First-principles data

[MACE-MPA-0 (machine-learned potential)] InTe-II, ε_biax = +2.4% in the (111) plane, all other strains zero: strain energy per atom = 8.385 meV/atom, ⟨σ∥⟩ (tension positive) = 1.727 GPa
[HISS] ZnCAs2 (R-3m): calculated electronic band gap = 0.00 eV
[BEEF-vdW] AgCuSb (F-43m) (remark: without LO-TO splitting): highest-frequency Γ mode without LO–TO splitting = 162 cm-1
[DFT (PBEsol)] AgBaSn (Imm2): bulk elastic modulus = 44 GPa
[HSE06 hybrid DFT] GeHf2 (I4/mcm), ε_biax = -3% in the (001) plane, all other strains zero (remark: without LO-TO splitting): highest-frequency Γ mode without LO–TO splitting = 272 cm-1
[r2SCAN meta-GGA] 2H-CuAlO2 (P63/mmc), +2% biaxial strain in the (11-20) plane, other dimensions held: average nearest-neighbor distance = 1.909 Å, shortest Cu nearest-neighbour distance = 1.907 Å, longest Cu bond length in the first coordination shell = 1.907 Å
[r²SCAN+rVV10] CuMgNi (Imma): mean atomic volume = 13.3 Å³/atom
[DFT (PBEsol)] CGe2Sn (P-4m2): calculated density = 5.966 g/cc, average nearest-neighbor distance = 2.216 Å, unit-cell parameter a = 3.556 Å, unit-cell edge length c = 6.074 Å, average C-site bond length (4 nearest neighbors) = 2.066 Å
[WC] BrClH2K4 (P2/m): calculated lowest direct bandgap = 3.556 eV
[DFT (PBEsol)] Cs4KRb3Te4 (P-43m): average electronic part of the relative permittivity = 3.596, mean long-wavelength refractive index = 1.896, birefringence (ne − no) = 0.000
[r2SCAN meta-GGA] MgCu2O3 (Pmmn): near-Fermi-level density of states (DOS, window half-width ≈ 0.4 eV) = 0.345 states/eV per atom
[G0W0+BSE] CaHN (Pnma): n(589 nm) with excitonic effects = 2.206
[r2SCAN meta-GGA] BaMg2Ag2 (I4/mmm): near-Fermi-level density of states (DOS, window half-width ≈ 0.2 eV) = 0.521 states/eV per atom
[DFT-LDA] NbO4Sc (C2/m): structural energy difference relative to the P2/c form = 26.36 meV/atom
[r2SCAN meta-GGA] NiTi2W (Fm-3m), uniaxial [001] strain of +1.5%: calculated density = 9.617 g/cc, average nearest-neighbor distance = 2.667 Å, shortest Ti nearest-neighbour distance = 2.667 Å, longest Ti bond length in the first coordination shell = 2.667 Å, strain averaged over the two transverse directions = -0.432 %
[r2SCAN meta-GGA] TaMoRuPt (Ama2): calculated density = 15.25 g/cc, average nearest-neighbor distance = 2.547 Å, unit-cell parameter a = 5.076 Å, lattice constant b = 7.029 Å, unit-cell edge length c = 6.993 Å, average Ta-site bond length (14 nearest neighbors) = 2.898 Å
[Stillinger-Weber (force field)] Cd8Se3Te5 (P3m1): mean atomic volume = 31.5 Å³/atom
[MACE-MPA-0 (machine-learned potential)] perovskite InLaO3: mean atomic volume = 14.4 Å³/atom; vs measured: volume = 13.97 Å³/atom (295 K, diffraction)
[PET-OMat-S (machine-learned potential)] Mg4TeSe3 (Pm-3m), +2% biaxial strain in the (111) plane (remark: without LO-TO splitting): highest-frequency Γ mode without LO–TO splitting = 246 cm-1
[DFT-LDA] Ga3InP2Sb2 (C2): direction-averaged hole mass mh (harmonic mean) = 0.087 m₀, enthalpy of mixing ΔH_mix from the I-42d end members In2PSb and Ga2PSb = 9.907 meV/atom
[PBEsol+D3(BJ)] MgHgZn2Se4 (P-4m2): mean atomic volume = 24.1 Å³/atom
[SG4] CaMgO4Sr2 (I-4m2): calculated electronic band gap = 3.43 eV
[r2SCAN meta-GGA] Ba2Ca2GeS8Si (Pm): mean atomic volume = 25.3 Å³/atom
[rVV10] F2NiS6 (C2/m): mean atomic volume = 19.1 Å³/atom